Simulation summary

Within rev-vdW-DF2, Na₂PtO₂ (Immm) (+1.5% uniaxial deformation along [001], cell otherwise fixed) is found to have a calculated bandgap of 1.38 eV.
Within WC, wurtzite LiF (P6₃mc) (+2% equibiaxial strain in (0001), other strain components zero) is found to have a calculated bandgap of 7.35 eV. Measurements on unstrained LiF (Fm-3m) find a band gap of 13.6 eV (direct).
Within GFN1-xTB (tight binding), ZrTiSe₄ (I4̄m2) (uniaxial strain ∥ [100]: +3%) is found to have a calculated bandgap of 0.00 eV.
Ge₂BiSbTe₅ (P3m1) (with the lattice vectors of Ge₂VSbTe₅) was studied in DFT (LDA), where its calculated bandgap equals 0.00 eV.
InAlPSb (R3m) was studied in DFT (LDA), where its calculated bandgap equals 0.18 eV.
GaAlAs2 (F-43m) was studied in AM05, where its calculated bandgap equals 0.91 eV.
Within HSEsol, Hf₂ZrSnS₈ (P4̄2m) (P = 5 GPa) is found to have a calculated bandgap of 1.53 eV.
Ge₂Sb₂SeTe₄ (Cm) was studied in DFT-PBEsol (remark: doubtful: the gap is so narrow that the bands may be crossed or inverted), where its calculated bandgap equals 0.07 eV. When Ge2Sb2SeTe4 (alloy, R-3m) is measured, the band gap is 0.59 eV (film, FTIR reflectance and ellipsometry).
Within HSE06@PBE, In₄Ga₂P₅As (Pm) is found to have a calculated bandgap of 1.00 eV.
Within HSE06@PBE, rutile MgF₂ (P4₂/mnm) is found to have a calculated bandgap of 9.46 eV. As measured, it has a band gap of 12.2 eV.
Within DFT (LDA), 2H-CuAlO₂ is found to have a calculated bandgap of 2.20 eV.
Al₂SeS (P3m1) (+1.6% equibiaxial strain in (0001), other strain components zero) was studied in GW (G0W0@PBE), where its calculated bandgap equals 2.20 eV.